Computed values

Q: What does r2SCAN give for MgTi₂Al₃ [Cmmm]?
A: The theoretical density is 3.37 g/cc, the cohesion energy is 3.97 eV per atom and the DOS at the Fermi level is 0.525 per eV per atom.

Q: What does r2SCAN give for TiPtAl [P6₃/mmc]?
A: The bulk modulus K is 170 GPa.

Task: estimate the r2SCAN result for ternary skutterudite Rh₂Ge₃S₃.
Answer: modulus of elasticity in shear 77 GPa and elastic modulus 190 GPa

Q: What does r2SCAN give for tetragonal LaVO₄ [I4₁/amd] (species: H2)?
A: The exothermicity of the H₂ uptake reaction is 0.00 eV per molecule and the first-step H₂ uptake by mass is 0.00 %.

Task: estimate the RPBE result for the Ti₄In₂ON(101̄0) surface [P3̄m1].
Answer: non-dissociative H₂O adsorption energy with the RPBE functional -0.48 eV

Q: What does PBEsol give for TaRu [P4/mmm] (compare: elements)?
A: The PBEsol equilibrium volume is 15.49 Å3/atom and the E_f (PBEsol) is -0.291 eV per atom.
In experiments on TaRu (P4/mmm), the volume is 15.79 Å³/atom (diffraction).

Q: What does PBEsol give for BaRh₂Sn₂ [I4/mmm]?
A: The net magnetization is 0.00 μB per atom.

Task: estimate the HSE06 result for Rb₂Se₅ [P2₁2₁2₁].
Answer: theoretical minimum direct energy gap 1.69 eV

Task: estimate the r2SCAN+U result for a Li interstitial defect (Liᵢ) in CeMn₂Ge₄O₁₂ [P4/nbm].
Answer: lattice volume expansion due to a single lithium interstitial 3.5 Å3 and difference in total cell magnetic moment (with minus without one interstitial Li atom) 0.12 Bohr magnetons

Task: estimate the PET-MAD result for the (103) surface of DyNi2P2 [I4/mmm].
Answer: adsorption energy of intact CH₄ from a machine-learned potential, with geometries optimized by the same potential -0.28 eV

Q: What does r2SCAN give for In4SbTe3 [I4/mmm]?
A: The enthalpy of formation is -0.34 eV per atom.

Task: estimate the r2SCAN result for NiPd₃Sb₂ [Cmc2₁].
Answer: bulk modulus K 138 GPa